We ran HSE06@PBE on ordered In0.5Ga0.5N [Cm, No. 8] and found that its calculated smallest direct gap is 1.317 eV. In the lab, In0.5Ga0.5N (alloy, wurtzite, P63mc) shows a band gap of 1.75 eV (film, 295 K, optical absorption). We ran HSEsol on rock-salt indium nitride [Fm-3m, No. 225] and found that its calculated smallest direct gap is 1.758 eV. When InN (P63mc) is measured, the band gap is 0.7 eV (photoluminescence). We ran PBE0@PBE on Ga2In2Se3Te [P3m1, No. 156] (-2.4% isotropic strain within the (0001) plane) and found that its calculated smallest direct gap is 2.109 eV. When Zr2HfPb3Se9 [P3m1, No. 156] is calculated with B3LYP, the calculated smallest direct gap is 1.459 eV. When ordered Sn0.5Si0.5O2 [C222_1, No. 20] (-1% isotropic strain within the (001) plane) is calculated with HSE06@PBE, the calculated smallest direct gap is 4.845 eV. When SnGeSi2O8 [P1, No. 1] (uniaxial strain ∥ [001]: -0.75%) is calculated with HSE06@PBE, the calculated smallest direct gap is 5.378 eV. We ran HSE06 on Ga6P3As2Sb [P1] and found that its calculated smallest direct gap is 1.283 eV. When ScBiSeTe2 [R3m, No. 160] is calculated with HSE06, the calculated smallest direct gap is 0.946 eV.